| Crystal | Space group | lab value | Method | Result |
|---|---|---|---|---|
| double perovskite WCa3O6 | - | formation enthalpy -2930 kJ/mol (298 K, thermochemical tables) | PET-MAD (a learned potential that was trained on r2SCAN), at its own relaxed structure and not DFT's | formation energy per atom -3.06 eV per atom |
| half-Heusler HfPdSn | F-43m | a = 6.299 Å (diffraction) | BLYP | unit cell dimension a 6.459 Å |
| Th3Si2 | P4/mbm, tetragonal | volume 25.50 Å³/atom (diffraction) | r2SCAN+rVV10 | average volume per atom 25.4 Å³ per atom |
| monoclinic EuPO4 | - | formation enthalpy -1870 kJ/mol (powder, 298 K, oxide melt solution calorimetry) | r2SCAN meta-GGA | formation energy per atom -2.98 eV per atom |
| Cd4P2I3 | Pbca, orthorhombic | - | HSE06 hybrid DFT | formation energy per atom -0.44 eV per atom |
| MgO | - | bulk modulus 162.2 GPa (periclase) | PBE+D3 | compression modulus 159 GPa |
| rock-salt ZrN | Fm-3m, cubic | bulk modulus 248 GPa | HSE06 hybrid DFT | compression modulus 275 GPa |
| K3B6O10Cl | R3m, rhombohedral | a = 10.062, c = 8.836 Å (293 K, diffraction) | optB86b-vdW | unit cell dimension a 10.100 Å; lattice constant c 8.832 Å |